First-principles data

According to SevenNet-0 (machine-learned potential), Ba₂N₂H in C2/c, No. 15 (biaxially strained by +2% in the (001) plane, cell otherwise fixed) has a lowest optical phonon at the zone centre (negative if imaginary) of 61.59 cm⁻¹.

According to rMS-RPBEl, SnPtLa in P6̄m2, No. 187 (under biaxial strain of -2.4% in the (112̄0) plane) has a volume of 24.2 Å³ per atom. As measured, unstrained SnPtLa (Pnma) has a volume of 23.63 Å³/atom (diffraction).

At the DFT-r2SCAN level, Al₃Co₂Ru in P4/mmm, No. 123 shows a lattice constant a of 2.887 Å, a lattice constant c of 8.638 Å, a density of 6.917 g/cm³ and a mean distance to the nearest neighbour of 2.487 Å.

According to DFT-r2SCAN, Zn₆ZrSc in P6̄m2, No. 187 has a density of 6.843 g/cm³, a mean distance to the nearest neighbour of 2.718 Å, a lattice constant a of 5.846 Å, a lattice constant c of 4.333 Å and a mean distance from the Sc site to its 12 nearest neighbours of 2.862 Å.

According to DFT-r2SCAN, Zn₂SrCs₂S₄ in C2/m, No. 12 has a mean distance from S to its nearest neighbour of 2.341 Å.

According to DFT (LDA), SnCuAg₂S₄ in I4̄, No. 82 has a volume of 20.8 Å³ per atom.

At the DFT-PBEsol level, baddeleyite-type TaNO (under biaxial strain of +1.6% in the (010) plane) (remark: without LO-TO splitting) shows a top optical phonon of 818 cm⁻¹. In the lab, unstrained TaNO (P21/c) shows a highest zone-centre phonon of 835 cm⁻¹ (powder, Raman at ambient conditions).

At the DFT-PBEsol level, Bi₂O₂S in P3̄m1, No. 164 (remark: without LO-TO splitting) shows a top optical phonon of 376 cm⁻¹.

According to DFT (LDA), ordered Mg₀.₄Zn₀.₆Se in R3m, No. 160 has a volume of 23.7 Å³ per atom.

At the DD-r²SCANH level, hexagonal La₂O₃ (biaxially strained by +2.4% in the (101̄0) plane, cell otherwise fixed) shows a calculated band gap of 5.91 eV. Measurements on unstrained La2O3 (P-3m1) find a band gap of 5.4 eV.

According to DFT-PBEsol, Ag2CdGeTe2Se2 in C2 (+1.5% biaxial strain in the (100) plane, other dimensions held) (remark: without LO-TO splitting) has a top optical phonon of 237 cm⁻¹.

At the DFT-PBEsol level, SnNa₂GeTe₄ in Fmm2, No. 42 (remark: doubtful: the gap is so narrow that the bands may be inverted) shows a mean electron mass of 0.24 electron masses.

According to DFT-PBEsol, TiHfMg₂O₆ in R3, No. 146 has a mean electronic relative permittivity of 4.406, a long-wavelength refractive index (mean over directions) of 2.099 and a birefringence (extraordinary less ordinary index) of -0.210.

According to rev-vdW-DF2, Nb4W in I4/m (+0.75% biaxial strain in the (001) plane) has a volume of 17.5 Å³ per atom.

At the DFT-r2SCAN level, Co3IrPt8 in C2/m shows an energy of formation of -0.08 eV per atom.

According to DFT-PBEsol, GaPdAg in P6̄m2, No. 187 has a lowest optical phonon at the zone centre (negative if imaginary) of -26.71 cm⁻¹.